TiPt3SSe7 (Pm), at 4 GPa by r2SCAN+D3(BJ) (remark: doubtful) => mean density of states in a window of roughly ±0.4 eV centred on EF 0.210 states/eV per atom
Ga3NO3 (P63/m), -0.5% biaxial strain in the (0001) plane by GGA-PBEsol => cell parameter a 8.200 Å, lattice parameter c 3.120 Å, mass per unit volume 4.956 g/cm³, average nearest-neighbour interatomic distance 1.850 Å, shortest bond length from Ga to its first coordination sphere 1.823 Å, maximum distance from Ga to its first-shell neighbors 1.886 Å
LuPtGa2 (P4/mmm) by GGA-PBEsol => volume 17.4 Å3/atom
wurtzite InP by GGA-PBEsol => volume 25.4 Å3/atom; vs expt.: InP (F-43m): volume = 25.27 Å³/atom (diffraction)
Gd4Pd4Ga2Si (C2/c) by PBE+U => total magnetic moment per atom 2.66 μB per atom
VWN2 (Imm2), uniaxial strain ∥ [100]: -1% by r²SCAN => mean density of states in a window of roughly ±0.2 eV centred on EF 0.503 states/eV per atom, average Fermi velocity 4.049 10⁵ m/s, E_strained − E_unstrained 1.964 meV/atom, longitudinal stress in uniaxial tension (+) or compression (−) -6.569 GPa
Pb4SnS4Se (R3m), -2.4% equibiaxial strain in (11-20) by GGA-PBE => out-of-plane strain normal to (11-20) 1.845 %
Fe3Ni2 (P4/mmm), +1.2% equibiaxial strain in (001) by PET-OMat-S (machine-learned potential) => volume 11.4 Å3/atom
ordered Ge1.5Si1.5N4 (Pm), uniaxial strain ∥ [100]: -0.75% by HSE06@PBE => theoretical smallest direct gap 4.950 eV
ordered Sr0.5Ca0.5PbO3 (I-42m) by optB88-vdW => average electron effective mass 0.16 m0
GaN, 2D slab by SCAN => hole effective mass (harmonic mean over directions) 1.187 m0
Ba3SeTe2 (P3m1), P3m1-type order, 31% pairs of dissimilar atoms by GGA-PBE => average electron effective mass 0.53 m0
ZrSSe (P3m1) by rVV10 => mass per unit volume 4.561 g/cm³, average nearest-neighbour interatomic distance 2.632 Å, cell parameter a 3.761 Å, lattice parameter c 6.010 Å, average of the 6 shortest interatomic distances from the Zr site 2.657 Å
ordered CsTa0.5Nb0.5O3 (Pmm2) by WC (remark: doubtful) => average electron effective mass 0.49 m0
La3MnBr3 (Pm-3m), FM spin arrangement by GGA-PBEsol (remark: doubtful) => total magnetic moment per atom 0.19 μB per atom
WReO6 (Pmma) by LDA => G_Hill 76.17 GPa, isotropic Young's modulus in the Voigt–Reuss–Hill (VRH) scheme 183.2 GPa, Poisson's ratio from the Hill-averaged bulk and shear moduli 0.203